DFT results

Compound & Space group & Case & Method & Maximum site-projected spin moment [Bohr magnetons] & experiment \\
\hline
Ba$_{2}$CuO$_{8}$P$_{2}$ & - & (001)-oriented film, about 13 Å thick, with S for the outermost O & r²SCAN & 0.620 & - \\
(110) pyroxene-type FeGeO$_{3}$ surface & - & 13.0 Å film & HSE06 & 3.607 & - \\
calcium magnesium sulfide CaMgS$_{2}$ & - & (001)-oriented film, about 8 Å thick (on the ordered crystal's own axes), with Mn for the outermost Mg & HSE06 & 4.492 & - \\
RbK2OsO4 & I-4m2, No. 119 & - & HSE06 & 0.705 & - \\
AgNiO2 & C2/c & (001) surface, 5.0 Å film & LDA & 0.647 & - \\
LuO$_{3}$V perovskite & - & - & HSE06 & 1.629 & ordered moment = 1.2 μB (single crystal, for V, single-crystal neutron diffraction and spherical neutron polarimetry) \\
monoclinic CoCNO$_{2}$H$_{5}$Cl$_{2}$ & C2/c & - & HLE16 & 2.542 & - \\
tetragonal cadmium chromium sulfide CdCr$_{2}$S$_{4}$ & I4$_{1}$/amd & - & GGA-PBEsol & 2.880 & CdCr2S4 (normal cubic spinel, Fd-3m): ordered moment = 3 μB (single crystal, for Cr, 2 K, SQUID magnetometry) \\